Computed values

Na2Ca11Mg21Pt2O36 (Cm); PBE0; net magnetic moment 0.00 μB/atom
Hg3Ti6N4 (P63/mmc, #194); r2SCAN; net magnetic moment 0.00 μB/atom
KNaZn2H2Te2 (P21/m, #11); r²SCAN+rVV10; net magnetic moment 0.00 μB/atom
NiPt (P-3m1, #164); r2SCAN (remark: the magnetic order is undecided); net magnetic moment 0.00 μB/atom; vs experiment: Ni0.5Pt0.5 (alloy, Fm-3m): saturation moment per atom = 0.22 μB (average moment per atom)
Co2ZrO6 (Pbcn, #60); r2SCAN (remark: the magnetic order is undecided); net magnetic moment 0.22 μB/atom
CsNaTe (P4/nmm); HSEsol; net magnetic moment 0.00 μB/atom
Ta2AlB2 (Pmmn, #59); r2SCAN; net magnetic moment 0.00 μB/atom
Y5Hf3N8 (R-3m, #166); r²SCAN+rVV10; net magnetic moment 0.00 μB/atom